First-principles data

## TbAl2Ge2 (space group P-3m1)
DFT-r2SCAN results
volume: 20.7 Å³/atom
experiment: volume 20.72 Å³/atom (diffraction)